When AlF6Na3 [R-3, no. 148] (no spin) is calculated with r²SCAN, the mean atomic volume is 11.8 Å^3/atom. When AlF6Na3 (P21/c) is measured, the volume is 11.79 Å³/atom (295 K, diffraction).
When C2Sc2Zr [R-3m, no. 166] is calculated with r²SCAN, the crystallographic density D_x is 4.19 g/cm^3, the energy above the lowest-energy combination of other phases is 8 meV per atom, the cohesive energy is 6.54 eV per atom and the total density of states (TDOS) at E_F is 0.41 per eV per atom.
When S2SeZr2 [C2/m, no. 12] is calculated with GGA-PBEsol, the formation energy per atom is -1.63 eV per atom.
We ran r2SCAN with independent particles and HSE06's gap, at long wavelengths on AsCa4Cl5 [R-3m, no. 166] and found that its Δn(ω→0) in the IPA is 0.012 and its long-wavelength refractive index (IPA) is 1.91.
We ran r2SCAN+U on CaCrF6 [R-3, no. 148] (remark: the magnetic order is undecided) and found that its magnetization M is 0.25 μ_B/atom.
We ran r²SCAN on AgLi2 [P6/mmm, no. 191] and found that its mean atomic volume is 16.1 Å^3/atom.
We ran r2SCAN+D4 on Cl2O5Y4 [R-3m, no. 166] and found that its static dielectric constant is 11.0.
When vacancy-ordered double perovskite Cs2HfI6 is calculated with r2SCAN+rVV10, the mean atomic volume is 43.1 Å^3/atom. Experimentally, it has a volume of 43.46 Å³/atom (diffraction).
We ran r2SCAN+rVV10 on Th5BBi3 [P63/mcm] and found that its calculated band gap is 0.00 eV.
We ran r2SCAN, at 0 K, by one route on LuCuZnS3 [R3m] and found that its spontaneous electric polarisation (P_s) is 5.6 μC/cm².
When K2MoO4 [Pnma] is calculated with r²SCAN, the calculated band gap is 4.94 eV.
When CaGe3Sb3Te [P4/mmm] is calculated with r²SCAN, the mean atomic volume is 27.0 Å^3/atom.
When GeSTh [I4/mmm, no. 139] is calculated with GGA-PBEsol, the smallest principal value of the phonon-limited resistivity tensor at 300 K is 13.87 μΩ cm, the electrical resistivity anisotropy ratio (max/min) is 9.97, the Ziman resistivity ρ_e-ph at T = 77 K is 3.52 μΩ cm, the temperature coefficient of the phonon-limited resistivity at 300 K is 0.35 % per K, the Drude scattering time τ at 300 K is 11.1 fs and the unscreened plasma energy ħω_p calculated with the PBEsol functional is 4.73 eV.
We ran HSE06 on CsCuIn2S4 [I-4m2, no. 119] and found that its calculated minimum direct energy gap is 1.64 eV.
When C2MgNa2O6 [R-3, no. 148] is calculated with r²SCAN, the crystallographic density D_x is 2.77 g/cm^3, the energy above the lowest-energy combination of other phases is -9 meV per atom and the cohesive energy is 5.32 eV per atom. Experimentally, C2MgNa2O6 (R-3) has a density of 2.74 g/cm³ (eitelite, X-ray density).
We ran r2SCAN+rVV10 on RaPd2P [P4/nmm] and found that its crystallographic density D_x is 8.23 g/cm^3, its energy above the lowest-energy combination of other phases is 43 meV per atom, its cohesive energy is 4.34 eV per atom and its total density of states (TDOS) at E_F is 0.30 per eV per atom.
We ran r²SCAN on Ga12NiU4 [Im-3m, no. 229] and found that its max. atomic moment is 2.29 Bohr magnetons, its saturation magnetisation μ_0M_s is 0.00 T, its spin polarization ratio at the Fermi energy (absolute value) is 0.0 % and its energy of the lowest non-ferromagnetic order relative to the ferromagnetic state is -69 meV per magnetic atom.
We ran r²SCAN on LiN3Zr2 [Immm, no. 71] (remark: without LO-TO splitting) and found that its ω_max(Γ) is 634 cm^-1.
We ran r²SCAN on CaMgPd2 [Fm-3m, no. 225] and found that its width of the photon-energy range with indefinite permittivity is 0.00 eV, its chroma in the L*a*b* color space is 9, its CIE L* is 82, its a* is 1, its yellowness (b*) is 9 and its lowest principal plasma energy is 6.53 eV.
When AlO8Sb2Y [P2/c, no. 13] is calculated with HSE06, the magnetization M is 0.00 μ_B/atom.
When YBiNb2O8 [P2] is calculated with HSE06, the calculated minimum direct energy gap is 3.79 eV.
When MgMn2H [I-4m2] is calculated with r²SCAN, the magnetization M is 1.85 μ_B/atom.
When Sr5Cd2Se7 [C2/m] is calculated with r2SCAN+rVV10, the calculated band gap is 2.28 eV.
When AsBrGa [R-3m, no. 166] is calculated with r2SCAN+rVV10, the calculated band gap is 0.66 eV.
We ran r2SCAN+rVV10 on AuBaFS [P4_2/ncm, no. 138] and found that its formation energy per atom is -2.29 eV per atom.
When CCr2N3Ti2 [R-3m, no. 166] is calculated with r²SCAN, the formation energy per atom is -1.16 eV per atom.
When PbPtSr [P2_13, no. 198] is calculated with the learned potential PET-MAD, at its own relaxed structure and not DFT's, the mean atomic volume of the MLFF-optimized structure is 30.11 Å^3/atom, the formation energy from a machine learning potential at its own optimized geometries is -0.720 eV per atom and the energy relative to competing phases from a machine-learning potential at its own optimized geometries is 66 meV per atom.
We ran r²SCAN on AgHg2Pt3Se6 [P-3m1, no. 164] and found that its width of the photon-energy range with indefinite permittivity is 0.28 eV, its chroma in the L*a*b* color space is 5, its CIE L* is 75, its a* is -4, its yellowness (b*) is 1 and its lowest principal plasma energy is 2.11 eV.
We ran r²SCAN on the PSnSr (0 0 1) surface [P4/nmm, no. 129] and found that its surface energy is 0.39 J m⁻².
We ran HSE06 on CIPS (CuInP2S6) and found that its calculated band gap is 2.68 eV.
When BaP2Ru2 [I4/mmm, no. 139] is calculated with GGA-PBEsol, the line resistivity at 8 nm linewidth and 300 K (square cross-section) is 42.1 μΩ cm.
When BeLi2Se2 [Ibam, no. 72] is calculated with r2SCAN+rVV10, the static dielectric constant is 8.4.